Simulation summary

Crystal	Symmetry	System	Theory	Remark	Calculated band gap [eV]	measured
Zr2VIn3	R-3m	-	DFT-r2SCAN	-	0.0	-
CaGaN	P4/mmm	-	DFT-HSE06	-	0.0	-
HfMg₂O₆Ti	R3, no. 146	-	DFT-PBEsol	-	3.8	-
wurtzite-stannite CdCu₂S₄Si	-	-	evGW@r2SCAN	doubtful: the differences between the cells may be largely numerical noise or rounding	2.1	optical gap = 2.52 eV (at an unstated temperature, by diffuse reflectance spectroscopy)
Hf₂S₂Se₄Zr	P3m1, no. 156	-	GW (G₀W₀@PBEsol)	-	1.2	-
Au₂RhSc	P4/mmm, no. 123	+3% uniaxial deformation along [110], cell otherwise fixed	DFT-r2SCAN	-	0.0	-
MnP-type PdSi	Pnma	-	HSE03	-	0.0	band gap = 0 eV (B31, a metal, no gap)
Ag₄CaZn	F4̄3m, no. 216	lattice parameters set to CaMgAg₄ values	rSCAN	-	0.0	-
CsAg2Cl3	Immm	-	WC	-	1.6	-
tetragonal silicon(IV) sulfide	I4̄2d, no. 122	biaxially strained by -1.6% in the (110) plane	M06	-	5.0	-
tantalum(IV) carbide (TaC)	Cmcm, no. 63	lattice parameters set to TaB values	DFT-PBEsol	-	0.0	-
Sb8Te11S	Pm	-	rVV10	-	0.3	-
BrH₂La	R3̄m, no. 166	1.5 GPa	r2SCAN+D3(BJ)-ATM	-	2.7	-
ordered PbSe₀.₈Te₀.₂	R3̄m, no. 166	biaxially strained by +1% in the (0001) plane	DFT-HSE06	-	0.8	-
Mo₂SSeTe₂	Pm, no. 6	-	LDA+SOC	-	0.0	-
BeCu₂S₂Se₂Sn	C2, no. 5	-	DFT-HSE06	-	1.5	-